Calculated properties

monoclinic KTh2V3O12 (potassium thorium vanadium oxide) (space group #15), gap: HSE06
functional: the Bethe-Salpeter equation (on r2SCAN's bands, from HSE06's gap)
first optically allowed excitonic transition energy (using the HSE06 bandgap): 3.68 eV

rhombohedral intermetallic Pd4ZnAl3 (space group #146)
functional: r2SCAN meta-GGA
net magnetic moment μ: 0.00 μ_B/atom

tetragonal BaSe3 (barium triselenide) (space group #113)
functional: r2SCAN meta-GGA
high-frequency dielectric constant ε_∞ (r2SCAN): 7.26

ScPtZn (space group Cmcm)
functional: linear response in PBEsol
electron-phonon coupling constant λ: 0.29

rhombohedral Li5Nb5W3O24 (lithium niobium tungsten oxide) (space group #146)
functional: r2SCAN meta-GGA
heat of formation: -2.62 eV per atom

monoclinic BaC (barium carbide) (space group #12)
functional: DFT (PBEsol)
ω_log: 13.5 meV
λ × mean-squared phonon energy: 290 meV²

PbFeGe3O7(OH)2·H2O (space group P21/m)
functional: r2SCAN+U
theoretical density: 5.31 g/cm3
decomposition energy ΔE_d (compound minus competing phases): -15 meV/atom

hexagonal V3PTe3 (space group #176), element: Te
functional: a learned potential, harmonic, on a structure that the potential relaxed and DFT didn't
lowest zone-center optical phonon frequency (MLIP, imaginary shown as negative): 56 cm-1
ω_max(Γ) (MLIP, no LO-TO splitting): 391 cm-1
lowest phonon frequency at cell-doubling wavevectors from a machine-learning potential (negative if imaginary): 32 cm-1
most negative phonon frequency (MLIP, 0 if no imaginary modes): 0 cm-1
MLIP maximum phonon frequency: 396 cm-1
MLIP-predicted mean phonon wavenumber: 193 cm-1

rhombohedral Hg2ZrF6 (mercury zirconium fluoride) (space group #146)
functional: G0W0 from r2SCAN (with r2SCAN's spin-orbit coupling added)
calculated smallest direct gap from G0W0 with spin-orbit coupling: 4.54 eV
calculated energy of the minimum direct gap above E_g in G₀W₀ with SO coupling: 0.00 eV

tetragonal intermetallic BaMg2Au2 (space group #139)
functional: r2SCAN meta-GGA
heat of formation: -0.65 eV per atom

monoclinic NbO2I (space group #11)
functional: HSE06+D3
heat of formation: -2.05 eV per atom

LiMg2In2 (space group R-3m)
functional: r2SCAN+rVV10
volume per atom: 21.9 Å³/atom

Ca3NH3 (space group Pm-3m)
functional: r2SCAN meta-GGA
net magnetic moment μ: 0.00 μ_B/atom

monoclinic SbTeI (antimony telluroiodide) (space group #12)
functional: r2SCAN+D4
calculated Kane parameter E_p for the transition across the lowest direct bandgap: 0.00 eV

hexagonal LiAcAsH (space group #187)
functional: HSE06 hybrid DFT
calculated VBM–CBM gap: 2.02 eV

cubic intermetallic AgZn2 (space group #227)
functional: PBEsol, fully quasi-harmonic
average linear CTE at 300 K from full quasi-harmonic PBEsol calculations: 31.1 10⁻⁶/K

cubic BaIrSb (barium iridium antimonide) (space group #198)
functional: the learned potential PET-MAD, at its own relaxed structure and not DFT's
mean atomic volume of the MLFF-optimized structure: 29.64 Å³/atom
formation energy from a machine learning potential at its own optimized geometries: -0.761 eV per atom
energy relative to competing phases from a machine-learning potential at its own optimized geometries: 88 meV/atom

tetragonal Cs2PbF4 (cesium lead fluoride) (space group #139)
functional: r2SCAN meta-GGA
heat of formation: -2.74 eV per atom

cubic intermetallic Li3Al (space group #221)
functional: r2SCAN meta-GGA
volume per atom: 17.4 Å³/atom

Th4Si3 (space group I-43d)
functional: PBEsol, quasi-harmonic to first order
average linear thermal expansion coefficient at 300 K (PBEsol): 7.7 10⁻⁶/K
average linear thermal expansion coefficient from 300 to 1000 K calculated with PBEsol: 8.2 10⁻⁶/K
PBEsol Grüneisen parameter γ at 300 K: 1.29
(∂P/∂T)_V at 300 K from PBEsol: 2.04 MPa/K

triclinic In3Al3Si5O16 (space group #1)
functional: r2SCANh
calculated minimum direct energy gap: 3.41 eV
theoretical density: 3.26 g/cm3

xenotime yttrium phosphate
functional: r2SCAN meta-GGA
volume per atom: 12.0 Å³/atom
observed: volume = 11.90 Å³/atom (diffraction)

NaLi3Au2In2 (space group P-4m2), wavelength: 633, thickness: 10
functional: PBEsol, for the best-conducting or the mean polarisation
E_pl of the lowest plasmon mode (best-conducting or average polarization): 2.67 eV

Ag2HgI4 (space group P21)
functional: r2SCAN meta-GGA
theoretical density: 5.69 g/cm3
decomposition energy ΔE_d (compound minus competing phases): 29 meV/atom
atomization energy per atom: 1.91 eV per atom
observed: Ag2HgI4 (I-4): density = 6.1 g/cm³ (298 K)

orthorhombic Li4CuCl5 (lithium copper chloride) (space group #65)
functional: r2SCAN+rVV10
remark: or more
effective hole mass m_h* along the direction of largest mass: 50 m0

rock-salt SnTe (space group Fm-3m)
functional: vdW-DF-cx
heat of formation: -0.28 eV per atom
observed: formation enthalpy = -60.7 kJ/mol (298 K)

In2(NO2)Cl5 (space group P1)
functional: the Bethe-Salpeter equation (on r2SCAN's bands)
total oscillator strength f_tot of the first bright exciton: 0.34 per nm³
exciton singlet–triplet splitting: 820.0 meV
f_osc (first bright exciton, optimal polarization): 1.0 per nm³
BSE-calculated electron–hole binding energy of the lowest-lying spin-singlet exciton: 3.220 eV
splitting between the lowest singlet exciton and the first bright exciton: 2157 meV

cubic intermetallic MgPdIn (space group #216), wavelength: 633, thickness: 10
functional: PBEsol, for the best-conducting or the mean polarisation
remark: above a zero of ε1 at 3.01 eV that is too damped to count
E_pl of the lowest plasmon mode (best-conducting or average polarization): 6.79 eV

rhombohedral KNaSn2I6 (potassium sodium tin iodide) (space group #146)
functional: r2SCAN meta-GGA
volume per atom: 43.3 Å³/atom

rhombohedral MgMnBr6 (magnesium manganese bromide) (space group #146)
functional: r2SCAN+rVV10
maximum atomic magnetic moment μ_max: 3.16 μ_B
μ_0M: 0.16 T
FM stabilisation energy against the most favourable competing order: 2.8 meV per magnetic atom

trigonal CsCu3S2 (cesium copper sulfide) (space group #164)
functional: r2SCAN with independent particles and HSE06's gap, where absorption reaches 1 per μm
remark: by direct transitions alone, 0.20 eV above the indirect gap
E(α = 1 μm⁻¹): 2.89 eV

cubic praseodymium aluminate
functional: r2SCAN meta-GGA
K_0: 218 GPa